Calculated properties

We ran r2SCAN+rVV10 on sulfur (S) (R3̄m) and found that its volume is 17 Å³ per atom. Measurements on S (Fddd) find a volume of 25.32 Å³/atom (diffraction). When Ti₃MoSi₃Ge (Pmm2) (-1.2% biaxial strain in the (001) plane) is calculated with DFT-PBEsol, the volume is 14 Å³ per atom. When ordered In₀.₇₅Ga₀.₂₅As₀.₇₅P₀.₂₅ (Amm2) is calculated with DFT-PBEsol, the volume is 26 Å³ per atom. When Sr₂HfSnO₆ (P4/mmm) (at 12 GPa) is calculated with DFT (LDA), the volume is 12 Å³ per atom. We ran DFT-PBE on HfSiC₂ (P3m1) (-3% biaxial strain in the (0001) plane) and found that its volume is 13 Å³ per atom. We ran PET-OMat-S (machine-learned potential) on distrontium cuprate (Sr₂CuO₃) (Immm) (+0.5% biaxial strain in the (001) plane) and found that its volume is 15 Å³ per atom. In experiments on unstrained Sr2CuO3 (Immm), the volume is 14.54 Å³/atom (diffraction). We ran GFN1-xTB (tight binding) on Si₇C (P4̄3m) and found that its volume is 19 Å³ per atom. We ran DFT-PBE on ordered Al₀.₆₂₅Ga₀.₃₇₅N (P4̄) (-1.2% biaxial strain in the (100) plane) and found that its volume is 11 Å³ per atom. When ScGaO₃ (R32) is calculated with DFT (LDA), the volume is 10 Å³ per atom. When PdNiAg₂ (Pmmm) (-0.8% biaxial strain in the (010) plane) is calculated with DFT-PBE, the volume is 15 Å³ per atom. We ran DFT-PBEsol on WTiO₄ (Pmn2₁) (at 4 GPa) and found that its volume is 11 Å³ per atom. We ran DFT-PBE on clinoenstatite (magnesium metasilicate) and found that its volume is 11 Å³ per atom. In the lab, it shows a volume of 10.61 Å³/atom (diffraction). We ran DFT-PBEsol on HfTi2VO8 (P-4m2) (+3.6% biaxial strain in the (001) plane) and found that its volume is 12 Å³ per atom. When Ba₂RuNbO₆ (Pmmm) is calculated with DFT-PBEsol, the volume is 13 Å³ per atom. When LuAuSn (F4̄3m) (-1.6% uniaxial strain along [001]) is calculated with DFT-PBE, the volume is 24 Å³ per atom. As measured, unstrained LuAuSn (F-43m) has a volume of 23.58 Å³/atom (diffraction). We ran DFT-PBEsol on ZrN (P63/mmc) (started as NiAs type) and found that its volume is 12 Å³ per atom. Experiment gives ZrN (Fm-3m) a volume of 11.99 Å³/atom (diffraction). When KSr2AsBr2 (P-6m2) is calculated with DFT-PBEsol, the volume is 33 Å³ per atom. When PbSi₃C₂Ge₂ (P3m1) is calculated with DFT-PBEsol, the volume is 16 Å³ per atom. When Hf₂TiNbN₄ (R3m) (-2% biaxial strain in the (0001) plane) is calculated with PET-OMAD-S (machine-learned potential), the volume is 10 Å³ per atom. When AlBAs₂ (R3m) (+1.5% uniaxial strain along [0001]) is calculated with PET-OMAD-S (machine-learned potential), the volume is 18 Å³ per atom. When zinc-blende TiC (F-43m) is calculated with DFT-PBE, the volume is 13 Å³ per atom. In the lab, TiC (Fm-3m) shows a volume of 10.13 Å³/atom (diffraction). We ran PET-OMAD-S (machine-learned potential) on Li2AsCl (P-6m2) (at 2 GPa) and found that its volume is 17 Å³ per atom. When IrIn₆Ge₂O₈ (Fm3̄m) is calculated with SevenNet-0 (machine-learned potential), the volume is 16 Å³ per atom. We ran PBE+D4 on MgH4ZnO4 (P2/m) (+2.4% biaxial strain in the (100) plane) and found that its volume is 9 Å³ per atom.